DFT results

Calculations on a (011̄) slab of Sn₂Hg₃Ag₄Se₉ (P1) with r2SCAN+rVV10 yield a specific surface energy of 0.37 J/m^2.
With r2SCAN+rVV10, we obtain for Sn₃Ce (Pm3̄m) a net magnetization of 0.00 Bohr magnetons per atom.
Calculations on a neutral Co vacancy in Nd2Fe4Co13 (R3m) with r2SCAN (remark: 4f moments left out) yield a total magnetic moment difference (cell with one vacancy minus perfect cell) of -1.45 μB.
Calculations on tungstenite (WS₂) (P6₃/mmc) with r2SCAN yield a volume per atom of 19.1 Å³/atom. In the lab, it shows a volume of 17.68 Å³/atom (diffraction).
Calculations on a (100) slab of GaCuGeTe₄ (I4̄) with r2SCAN yield a specific surface energy of 0.34 J/m^2.
Calculations on Al₇₂PtLa₂₃ (P6̄m2) with PBEsol yield a formation enthalpy of -0.40 eV per atom.
With r2SCAN, we obtain for In₃Co₆Fe (P2₁/m) a volume per atom of 13.7 Å³/atom.
Calculations on a (101) slab of Al₈In₃LaSb₁₂ (P1) with r2SCAN yield a specific surface energy of 0.52 J/m^2.